{"compound": "IrCoNi2Si8", "space_group": "P4mm", "method": "PBE", "density ρ [g/cm^3]": 5.963, "⟨dNN⟩ [Å]": 2.348, "lattice parameter along the a axis [Å]": 3.869, "lattice constant c [Å]": 11.04, "⟨d⟩ from the Ir site to its 8 NNs [Å]": 2.458}
{"compound": "tetragonal MnPt₄", "space_group": "I4/mmm, tetragonal", "method": "PBE", "density ρ [g/cm^3]": 18.17, "⟨dNN⟩ [Å]": 2.734, "lattice parameter along the a axis [Å]": 2.797, "lattice constant c [Å]": 19.52, "⟨d⟩ from the Pt site to its 12 NNs [Å]": 2.800}
{"compound": "monoclinic GeTi₂O₆", "space_group": "C2, monoclinic", "method": "PBEsol", "density ρ [g/cm^3]": 2.923, "⟨dNN⟩ [Å]": 1.780, "lattice parameter along the a axis [Å]": 9.101, "lattice parameter b [Å]": 5.627, "lattice constant c [Å]": 5.880, "conventional unit cell angle β [°]": 94.10}
{"compound": "monoclinic ordered Ta₀.₅Nb₀.₅C", "space_group": "C2/c, monoclinic", "method": "PBEsol", "density ρ [g/cm^3]": 11.26, "⟨dNN⟩ [Å]": 2.218, "lattice parameter along the a axis [Å]": 10.89, "lattice parameter b [Å]": 6.289, "lattice constant c [Å]": 5.442, "conventional unit cell angle β [°]": 109.5}
{"compound": "monoclinic ordered MgS₀.₈Se₀.₂", "space_group": "Cm, monoclinic", "method": "r2SCAN", "density ρ [g/cm^3]": 2.348, "⟨dNN⟩ [Å]": 2.459, "lattice parameter along the a axis [Å]": 13.39, "lattice parameter b [Å]": 4.038, "lattice constant c [Å]": 9.890, "conventional unit cell angle β [°]": 119.6}
{"compound": "In8Sb7As", "space_group": "Fmm2", "method": "PBEsol", "density ρ [g/cm^3]": 5.670, "⟨dNN⟩ [Å]": 2.766, "lattice parameter along the a axis [Å]": 9.148, "lattice parameter b [Å]": 18.29, "lattice constant c [Å]": 12.92, "⟨d⟩ from the Sb site to its 4 NNs [Å]": 2.820}
{"compound": "alpha-quartz germanium dioxide", "method": "PBEsol", "density ρ [g/cm^3]": 4.252, "⟨dNN⟩ [Å]": 1.752, "lattice parameter along the a axis [Å]": 4.987, "lattice constant c [Å]": 5.691, "shortest interatomic distance involving Ge [Å]": 1.752, "measured": "density = 4.228 g/cm³ (α-quartz type, 298 K), a = 4.986, c = 5.647 Å (hexagonal)"}
{"compound": "cubic iridium monosilicide", "space_group": "P2₁3, cubic", "system": "uniaxially strained by -0.5% along [001]", "method": "PBEsol", "density ρ [g/cm^3]": 13.86, "⟨dNN⟩ [Å]": 2.460, "shortest bond length from Si to its first coordination sphere [Å]": 2.460, "longest Si bond length in the first coordination shell [Å]": 2.938, "avg. transverse strain εT [%]": 0.176, "measured": "unstrained IrSi (MnP type, Pnma): density = 13.067 g/cm³ (X-ray density)"}
{"compound": "Li2FCl", "space_group": "P4/mmm", "method": "PBEsol", "density ρ [g/cm^3]": 2.235, "⟨dNN⟩ [Å]": 2.297, "lattice parameter along the a axis [Å]": 3.324, "lattice constant c [Å]": 4.595, "⟨d⟩ from the Li site to its 6 NNs [Å]": 2.333}
{"compound": "trigonal InAl₂Sb₃", "space_group": "P3m1, trigonal", "method": "r2SCAN", "density ρ [g/cm^3]": 4.716, "⟨dNN⟩ [Å]": 2.703, "lattice parameter along the a axis [Å]": 4.443, "lattice constant c [Å]": 22.00, "⟨d⟩ from the Al site to its 4 NNs [Å]": 2.701}
{"compound": "rhombohedral PbIn", "space_group": "R-3m, rhombohedral", "method": "PBE", "density ρ [g/cm^3]": 8.953, "⟨dNN⟩ [Å]": 3.468, "lattice parameter along the a axis [Å]": 3.497, "lattice constant c [Å]": 16.92, "⟨d⟩ from the Pb site to its 12 NNs [Å]": 3.483}
{"compound": "orthorhombic ScB₇N₈", "space_group": "Imm2, orthorhombic", "method": "PBE+D3(BJ)", "density ρ [g/cm^3]": 2.561, "⟨dNN⟩ [Å]": 1.497, "lattice parameter along the a axis [Å]": 2.606, "lattice parameter b [Å]": 24.79, "lattice constant c [Å]": 4.673, "⟨d⟩ from the Sc site to its 3 NNs [Å]": 1.745}
{"compound": "orthorhombic CoRu₂Si₆", "space_group": "Immm, orthorhombic", "method": "PBEsol", "density ρ [g/cm^3]": 5.755, "⟨dNN⟩ [Å]": 2.300, "lattice parameter along the a axis [Å]": 3.656, "lattice parameter b [Å]": 6.159, "lattice constant c [Å]": 11.01, "⟨d⟩ from the Ru site to its 8 NNs [Å]": 2.476}
{"compound": "cubic strontium hydride", "space_group": "Fm-3m, cubic", "method": "PBEsol", "density ρ [g/cm^3]": 3.054, "⟨dNN⟩ [Å]": 2.511, "lattice parameter along the a axis [Å]": 5.799, "⟨d⟩ from the Sr site to its 8 NNs [Å]": 2.511, "measured": "SrH2 (distorted PbCl2 type, Pnma): density = 3.27 g/cm³"}
{"compound": "rhombohedral alumina", "space_group": "R-3, rhombohedral", "method": "PBEsol", "density ρ [g/cm^3]": 3.763, "⟨dNN⟩ [Å]": 1.854, "lattice parameter along the a axis [Å]": 4.816, "lattice constant c [Å]": 13.44, "shortest interatomic distance involving Al [Å]": 1.837, "measured": "Al2O3 (sapphire, R-3c): density = 3986 kg/m³ (single crystal)"}
{"compound": "rhombohedral sodium niobate", "space_group": "R3c, rhombohedral", "method": "r2SCAN", "density ρ [g/cm^3]": 4.560, "⟨dNN⟩ [Å]": 1.986, "lattice parameter along the a axis [Å]": 5.482, "lattice constant c [Å]": 13.76, "shortest interatomic distance involving Nb [Å]": 1.887, "measured": "a = 5.486, c = 13.73 Å (84 K, diffraction); NaNbO3 (lueshite, Pbcm): density = 4.44 g/cm³"}